Calculated properties

manganese(III) oxide (Mn2O3) [R-3, #148] | r2SCAN+U | average volume per atom 10.0 Å³/atom [lab value: volume 9.87 Å³/atom (diffraction)]
ScHf3Fe8 [R3m, #160] | r²SCAN | resistivity–mean free path product along the worst axis 18.4 ×10⁻¹⁶ Ω m² | spin polarization of the current 8 %